DFT results

| Compound | Symmetry | measured | Theory | Remark | Energy of formation [eV/atom] |
|---|---|---|---|---|---|
| AuCu2In | P4/mmm, tetragonal | - | LDA | - | -0.07 |
| ScCu4Ga | F-43m, cubic | - | TM | - | -0.28 |
| Pd9CdIn2 | P-3m1, trigonal | - | LDA | - | -0.38 |
| TaSi | Pnma, orthorhombic | - | MACE-MPA-0 (machine-learned potential) | - | -0.44 |
| titanium aluminide (TiAl) | P2_1/m, monoclinic | TiAl (P4/mmm): formation enthalpy -75 kJ/mol (298 K) | PBEsol | doubtful: it relaxed to a cell whose proportions differ from the given one's by over 8% | -0.37 |
| ordered Cd0.8Mg0.2Te | Imm2, orthorhombic | - | r2SCAN | - | -0.66 |
| Ba2Mg3Ge | R-3m, rhombohedral | - | SevenNet-0 (machine-learned potential) | - | -0.24 |
| InAlB2P4 | Pm, monoclinic | - | r2SCAN | - | -0.11 |
| ZrAgZn2 | Fm-3m, cubic | - | PET-OMat-S (machine-learned potential) | - | -0.19 |
| Ba3P2O2Se6 | P-3m1, trigonal | - | PBEsol | - | -1.52 |
| SrGeNb2O8 | C2/m, monoclinic | - | LDA | doubtful: it includes the strain energy of another functional's geometry | -2.78 |
| ZrPtSn | P-62m, hexagonal | - | SevenNet-0 (machine-learned potential) | doubtful: it relaxed to a cell whose proportions differ from the given one's by over 8% | -0.88 |
| Co4Ti3Ni | Im-3m, cubic | - | optB88-vdW | doubtful: it includes the strain energy of another functional's geometry | -0.36 |
| Rb2SrSe2O8 | R-3m, rhombohedral | - | MS1 | - | -1.65 |
| ordered Sc0.5In0.5N | C2/m, monoclinic | - | PBEsol | - | -0.94 |
| TaNb2C3 | P-62c, hexagonal | - | rSCAN | doubtful: it includes the strain energy of another functional's geometry | -0.24 |
| BaCu2GaGe | I-4m2, tetragonal | - | r2SCAN | - | -0.22 |
| Zr6CN5 | P-31m, trigonal | - | HSE06 | - | -1.66 |
| lithium aluminum selenide (LiAlSe2) | I4/mcm, tetragonal | - | LDA | - | -0.98 |
| potassium aluminate (KAlO2) | Pna2_1, orthorhombic | KAlO2 (Pbca): formation enthalpy -1141 kJ/mol (298 K) | LDA | doubtful: it includes the strain energy of another functional's geometry | -2.90 |
| CoNiCu | Imm2, orthorhombic | - | r2SCAN | - | 0.09 |
| In2Ga2AlAs5 | R3m, rhombohedral | - | LDA | - | -0.29 |
| Sc4SnN2S | P-6m2, hexagonal | - | r²SCAN+SOC | - | -1.78 |
| Sr2PdPtSb2 | Pc, monoclinic | - | SOGGA | - | -0.88 |
| NaSnH | P2_1/m, monoclinic | - | PET-MAD-S 1.6 (machine-learned potential) | - | -0.15 |
| TiVSn2O8 | Immm, orthorhombic | - | r²SCAN+D3(BJ)-ATM | - | -2.42 |
| Hg4ZnSe2Te3 | Imm2, orthorhombic | - | PBEsol | - | -0.22 |
| CsCaLaI6 | P312, trigonal | - | LDA | doubtful: it relaxed to a cell whose proportions differ from the given one's by over 8% | -1.94 |
| Ti3TaAl4 | C2/m, monoclinic | - | PBEsol | - | -0.37 |
| Cu3Au-type PdAu3 | - | PdAu3 (alloy, Fm-3m): formation enthalpy -32 kJ/mol (298 K, direct reaction calorimetry) | PBEsol | - | -0.07 |
| Ba2SH2 | I4/mmm | - | N12 | - | -0.93 |
| Cd6ZrO8 | Fm-3m | - | r2SCAN | - | -1.68 |